- AgInS2 (Pmn21): PET-OMAD-S (machine-learned potential) cell volume per atom 24.2 Å³ per atom [experiment: AgInS2 (R-3m): volume = 19.76 Å³/atom (diffraction)]
- ordered Hf0.5Ti0.5Ir (Imma): DFT (r2SCAN) cell volume per atom 16.1 Å³ per atom
- BaSb (C2/m): SG4 cell volume per atom 38.0 Å³ per atom
- rock-salt GaP (Fm-3m): DFT (PBEsol) cell volume per atom 16.5 Å³ per atom [experiment: GaP (F-43m): volume = 20.24 Å³/atom (diffraction)]
- Sn2AuCu2 (P3m1): DFT (PBEsol) cell volume per atom 18.2 Å³ per atom
- CuLuSi (P6_3mc), (0001) plane strained biaxially by +3%: hybrid DFT (HSE06) cell volume per atom 18.0 Å³ per atom [experiment: unstrained CuLuSi (P63/mmc): volume = 17.33 Å³/atom (diffraction)]
- BeSe (P4_2/mnm), -2% axial strain in the [001] direction: SCAN cell volume per atom 17.7 Å³ per atom
- CuPtMo2 (Pmm2): optPBE-vdW cell volume per atom 14.9 Å³ per atom
- hexagonal ZnSe, at 1 GPa: DFT-LDA cell volume per atom 21.3 Å³ per atom [experiment: ZnSe (P63mc) at ambient pressure: volume = 22.39 Å³/atom (diffraction)]
- NiMnO2 (Cmmm), at 12 GPa: rigid-ion Morse (force field) cell volume per atom 9.4 Å³ per atom
- In3Zr (I4/mmm), (001) plane strained biaxially by -1.2%: DFT-LDA cell volume per atom 20.6 Å³ per atom
- Hf4Mg2CN (P-3m1): optB86b-vdW cell volume per atom 17.6 Å³ per atom